Calculated properties

AM05 run on Mg2ZrTiO6 [C2/m] finished: calculated lowest direct band-gap energy E_dir = 2.188 eV
HSE06+D3(BJ) run on Al2Se5 [C2/m], uniaxial strain ∥ [010]: -3% (remark: doubtful: the k-points may have missed a band edge, or a crossing of bands) finished: calculated lowest direct band-gap energy E_dir = 2.307 eV
GW (G₀W₀@r2SCAN) run on Sc2InN3 [P-3m1], (0001) plane strained biaxially by -2.4% finished: calculated lowest direct band-gap energy E_dir = 3.154 eV
WC run on RbTlCuAuI4 [C2], uniaxial strain ∥ [100]: -1% finished: calculated lowest direct band-gap energy E_dir = 2.561 eV
DD-RSH-CAM run on Mg3AsBr3 [Pm] finished: calculated lowest direct band-gap energy E_dir = 3.467 eV
DD-PBE0 run on SnFBr [C2/m], at 4 GPa finished: calculated lowest direct band-gap energy E_dir = 3.039 eV
LDA run on Tl2AsF5 [I4mm] finished: calculated lowest direct band-gap energy E_dir = 3.563 eV
r2SCAN+SOC run on hexagonal Ga2S3, (0001) plane strained biaxially by -2% finished: calculated lowest direct band-gap energy E_dir = 2.332 eV; vs experiment: unstrained Ga2S3 (Cc): band gap = 3.4 eV
HSE06 run on CsIn4Br5 [I4/m] finished: calculated lowest direct band-gap energy E_dir = 2.691 eV
PBE0-1/3 run on Y2ScInN4 [Pmm2], under uniaxial strain of -3.6% in the [001] direction, other dimensions fixed finished: calculated lowest direct band-gap energy E_dir = 3.117 eV
DD-r2SCANH run on CsBr [P63/mmc], started as wurtzite finished: calculated lowest direct band-gap energy E_dir = 7.434 eV; vs experiment: CsBr (Pm-3m): band gap = 7.3 eV
r2SCAN run on RhAsTe [P213] finished: calculated lowest direct band-gap energy E_dir = 1.097 eV
HSE06 run on layered hexagonal MgMoN2, (10-10) plane strained biaxially by +4.5%, remaining dimensions unchanged finished: calculated lowest direct band-gap energy E_dir = 2.281 eV, energy difference ΔE with respect to the unstrained lattice = 71.89 meV per atom, average of the two in-plane principal stresses (tension taken as positive) = 24.20 GPa
HSE12s run on GeSi5 [Imm2] finished: calculated lowest direct band-gap energy E_dir = 1.614 eV
DD-r2SCANH run on Ca2Si3GeO10 [P-1] finished: calculated lowest direct band-gap energy E_dir = 8.300 eV
PBE0-1/3 run on KTaN2 [I-42d] finished: calculated lowest direct band-gap energy E_dir = 4.965 eV; vs experiment: KTaN2 (Pbca): band gap = 2.5 eV (powder, diffuse reflectance)